PET-OMAD-S (machine-learned potential) predicts that rhombohedral C3 Si5 (space group R3m, No. 160) has an average volume per atom of 12.3 A^3/atom. rev-vdW-DF2 predicts that hexagonal Ca-Rh-Ga compound CaRh3Ga2 (space group P6/mmm, No. 191) has an average volume per atom of 17.2 A^3/atom. HSE predicts that trigonal O6 Sb1 Te1 Tl1 (space group P312, No. 149) (remark: without LO-TO splitting) has a top zone-centre optical mode of 703 1/cm. vdW-DF2 gives scheelite-type BaMoO4 (space group I41/a) a heat of formation of -2.99 eV per atom. In experiments on BaMoO4 (I41/a), the formation enthalpy is -1550 kJ/mol (scheelite, tetragonal, powder, 298.15 K, solution calorimetry).